{"compound": "LaTiO₂S", "space_group": "P4/mmm", "method": "DFT (LDA)", "theoretical VBM–CBM gap [eV]": 0.00}
{"compound": "Co₃Ti₂Si₄ (cobalt titanium silicide)", "space_group": "P3̄m1", "method": "DFT-PBE", "remark": "doubtful: it includes the strain energy of another functional's geometry", "E_form [eV per atom]": -0.37}
{"compound": "BaPbSn₂O₆ (barium lead tin oxide)", "space_group": "Cm", "method": "DFT-PBEsol", "remark": "doubtful: it relaxed to a cell whose proportions differ from the given one's by over 8%", "V/N [Å³/atom]": 13.9}
{"compound": "Al5GaN6", "space_group": "P3m1", "method": "DFT-HSE06", "theoretical minimum direct band gap [eV]": 4.793}
{"compound": "AlH2F", "space_group": "P4/mmm", "method": "PET-MAD-S 1.6 (machine-learned potential)", "E_form [eV per atom]": -1.24}
{"compound": "SnSi₂O₆", "space_group": "C222", "method": "DFT-PBE", "V/N [Å³/atom]": 16.5}
{"compound": "CdZn3O4", "space_group": "Cm", "system": "-1% uniaxial strain along [100]", "method": "HSE06@PBE", "theoretical VBM–CBM gap [eV]": 1.89, "expt.": "CdZn3O4 (alloy, P63mc): band gap 2.46 eV (film, near-band-edge luminescence)"}
{"compound": "scandium niobate", "space_group": "P4̄m2", "method": "DFT (LDA)", "theoretical density [g/cc]": 5.514, "lattice constant a [Å]": 3.458, "lattice constant c [Å]": 5.085}